Calculated properties

antiperovskite ZnCNi$_{3}$, (001) biaxial strain, ε = +2%
functional: MACE-MPA-0 (machine-learned potential)
strain-induced change in total energy: 8.898 meV/atom
mean in-plane stress σ$_{∥}$ (positive = tensile): 6.486 GPa

Ba3S2Se [P-6m2]
functional: PBEsol
volume: 33 Å^3/atom

Ga$_{4}$AlP$_{5}$ [R3m]
functional: GFN1-xTB (tight binding)
bulk modulus B$_{0}$: 69 GPa

HfTiSi$_{2}$ [P2$_{1}$/m], (001) biaxial strain, ε = -1.6%
functional: PBEsol
electronic density of states near the Fermi level (within about 0.2 eV): 0.278 states/eV per atom
strain-induced change in total energy: 7.697 meV/atom
mean in-plane stress σ$_{∥}$ (positive = tensile): -4.786 GPa

K$_{3}$Au$_{3}$Sb$_{2}$ [R-3m], [0001] axis strained uniaxially by -1.5%
functional: PBE
mean lateral strain ε$_{lat}$: 0.555 %

Na$_{2}$TaNbO$_{6}$ [R-3], -3% uniaxial deformation along [0001], cell otherwise fixed
functional: LDA
strain-induced change in total energy: 8.605 meV/atom
uniaxial stress (tension positive): -8.148 GPa

GeSi2N4 [Pm]
functional: GFN1-xTB (tight binding)
average electron effective mass: 0.89 m_e

SnSiO4 [F-43m]
functional: PBE
remark: doubtful
a-axis length: 8.188 angstrom
avg. NN distance at the Sn site (4 neighbors): 1.915 angstrom

Mg$_{2}$SnSe$_{3}$ [P-3m1]
functional: PBE
lowest ω$_{opt}$(Γ) (< 0 if imaginary): 60.91 1/cm

Cs$_{2}$S$_{3}$ (dicesium trisulfide) [Cmc2$_{1}$], shear strain of +3.6% between the [010] and [001] directions
functional: r²SCAN
orientationally averaged effective hole mass (harmonic average): 3.724 m_e
strain-induced change in total energy: 0.898 meV/atom
shearing stress: 0.227 GPa

Zn$_{4}$S$_{3}$Se [Pm]
functional: PBEsol
theoretical electronic band gap: 1.8 eV

LuAuGe [P6$_{3}$mc], [0001] axis strained uniaxially by -1%
functional: PBE
volume: 20 Å^3/atom
expt.: unstrained LuAuGe (P63mc): volume = 19.68 Å³/atom (diffraction)

RuFeO$_{3}$ [R3m]
functional: PET-OMat-S (machine-learned potential)
C11: 121.0 GPa
C12: 57.76 GPa
C13: 50.15 GPa
C33: 132.7 GPa
C44: -38.47 GPa
highest Γ-point phonon frequency of the simulation cell: 689.9 1/cm

Ru5Si3 [P63/mcm]
functional: PBEsol
remark: doubtful: it includes the strain energy of another functional's geometry
formation energy per atom: -0.4 eV atom⁻¹

In$_{2}$AlAsSb$_{2}$ [P3m1], (0001) biaxial strain, ε = +1%
functional: r²SCAN
lattice strain Δd/d$_{0}$ of the (0001) planes: -0.567 %

TaNbO$_{5}$ [Pmm2]
functional: HSE06@PBE
theoretical electronic band gap: 3.9 eV

NbSnTe4 [P3m1], +1.5% biaxial strain in the (0001) plane, other dimensions held
functional: rVV10
theoretical electronic band gap: 0.0 eV

Zr2Si3C3Sn2 [P3m1]
functional: r2SCAN+rVV10
electronic density of states near the Fermi level (within about 0.2 eV): 0.498 states/eV per atom

ScAlN$_{2}$ [P4/mmm]
functional: PBE
remark: doubtful
static relative permittivity: 96

WPCl [P-6m2]
functional: rev-vdW-DF2
a-axis length: 3.032 angstrom
cell length c: 13.22 angstrom
density ρ: 7.898 g cm⁻³
mean nearest-neighbour (NN) spacing: 2.515 angstrom

ferroelectric orthorhombic hafnium oxide
functional: HSE06@PBE
theoretical electronic band gap: 6.2 eV
expt.: HfO2 (phase not stated): band gap = 5.65 eV (indirect)

Sr2NbAuO6 [No. 225]
functional: PBE
volume: 14 Å^3/atom

TlAl$_{2}$CAs [P4mm], under biaxial strain of +3% in the (001) plane, other dimensions fixed
functional: PBEsol
strain-induced change in total energy: 17.21 meV/atom
mean in-plane stress σ$_{∥}$ (positive = tensile): 4.362 GPa

bcc potassium
functional: LDA (VWN)
theoretical electronic band gap: 0.0 eV
expt.: band gap = 0 eV (a metal, no gap)